Calculated properties

## trigonal AlGa3N4 in P3m1, (10-10)-plane biaxial strain: -1.2%
PBEsol results
ΔE vs. the undeformed cell: 4.065 meV/atom
average in-plane stress (tensile positive): -4.805 GPa

## cubic Sn in Pm-3m
PBE+D3 results
average volume per atom: 29.5 A^3/atom
expt.: Sn (I41/amd): volume 27.06 Å³/atom (298 K, diffraction)

## hexagonal VPtSi in P63/mmc, (0001)-plane biaxial strain: +0.75%
rSCAN results
calculated band gap: 0.00 eV

## rhombohedral AlSc3O6 in R32
SevenNet-l3i5 (machine-learned potential) results
Voigt–Reuss–Hill shear modulus: 83.23 GPa
E_Hill: 216.5 GPa
elastic modulus C11: 316.2 GPa
elastic modulus C12: 153.9 GPa
elastic modulus C13: 110.0 GPa
elastic modulus C33: 263.3 GPa

## monoclinic NbSe2Br2 in C2/m, (001)-plane biaxial strain: +1.2%
r²SCAN+D3(BJ)-ATM results
remark: doubtful
electron effective mass m*: 0.58 m0

## trigonal WSiC2 in P3m1
PBEsol results
lattice constant a: 3.088 Å
unit-cell parameter c: 5.583 Å
ρ: 8.498 g/cm^3
average nearest-neighbour interatomic distance: 1.929 Å
shortest Si nearest-neighbour distance: 1.876 Å
distance from silicon to the furthest atom in its first coordination sphere: 1.938 Å

## 2H-WSSe, (0001)-plane biaxial strain: -1%
PBE+D3(BJ) results
electron effective mass m*: 0.44 m0

## hP12-WB2 in P63/mmc, at 8 GPa
PBEsol results
average volume per atom: 8.9 A^3/atom
expt.: WB2 (P63/mmc) at ambient pressure: volume 8.91 Å³/atom (diffraction)